Calculated properties

MACE-MPA-0 (machine-learned potential) gives cubic perovskite barium metagermanate (initial structure: C2/m) a ΔE relative to Pm3̄m of 0.00 meV per atom.
DFT-r2SCAN predicts that BaCa₂PbSe in No. 123 (remark: doubtful: it includes the strain energy of another functional's geometry) has an enthalpy of formation of -1.07 eV/atom.
PBE+D3(BJ) predicts that CdTeMoO₆ in No. 113 ((001) plane strained biaxially by +2.4%) has a lowest ω_opt(Γ) (< 0 if imaginary) of 18.84 cm-1, a direction-averaged optical dielectric constant of 4.799, a polarization-averaged long-wavelength refractive index of 2.191 and a Δn (n_e − n_o) of -0.242. When unstrained CdTeMoO6 (P-421m) is measured, the size of the birefringence is 0.2868 (at 514 nm, optically negative, ordinary less extraordinary index).
DFT-HSE06 predicts that NaLaHf₂O₆ in No. 38 has a calculated bandgap energy of 5.29 eV.
DFT-r2SCAN predicts that TiPdSi₂ in No. 26 has a cell volume per atom of 14.8 Å³/atom.
revPBE predicts that WVC₂ in No. 25 has an enthalpy of formation of -0.13 eV/atom.
rSCAN predicts that Ag₃AuCu₂Sn₂ in No. 38 (biaxially strained by -2.25% in the (001) plane, cell otherwise fixed) (remark: doubtful) has a strain energy of 12.65 meV per atom.
DFT-PBE predicts that NaFeNb₂O₆ in No. 123 (external pressure of 10 GPa) has an a of 3.908 Å, a unit cell dimension c of 7.814 Å, a ρ of 5.020 g/cm3, a mean nearest-neighbor separation of 2.112 Å, a minimum distance from Fe to its nearest neighbors of 2.726 Å and a longest center-to-vertex distance in the Fe coordination polyhedron of 2.763 Å.
SevenNet-l3i5 (machine-learned potential) gives Mg₂SnPI₃ in No. 123 a bulk modulus B of 43 GPa.
DFT-PBE predicts that YScSi₂O₇ in No. 5 has an average nearest-neighbor distance at the 6-coordinate Sc site of 2.140 Å.
PBEsol+D3(BJ) predicts that Cs₂Zn₂Cl₃Br₃ in No. 187 ((101̄0) plane strained biaxially by +2.4%) has a strain energy of 4.459 meV per atom and a ⟨σ_∥⟩ (tension positive) of 1.040 GPa.
r²SCAN+rVV10 gives SrSnO2 in P4mm a cell volume per atom of 17.0 Å³/atom.
rVV10 predicts that TiMo₃Se₈ in No. 187 (remark: without LO-TO splitting) has a highest optical phonon frequency at Γ of 323 cm-1.
TPSS predicts that TaNbAsP in No. 44 has a calculated bandgap energy of 0.00 eV.
DFT (LDA) predicts that BaSrHf₂O₆ in No. 123 ((001) plane strained biaxially by -3%) has a calculated direct band gap of 3.638 eV.
DFT-PBEsol gives In2MnPbTe4 in I-42m a ρ of 7.316 g/cm3, a mean nearest-neighbor separation of 2.867 Å, an a of 7.477 Å, a unit cell dimension c of 8.137 Å and an average nearest-neighbor distance at the 4-coordinate Pb site of 3.316 Å.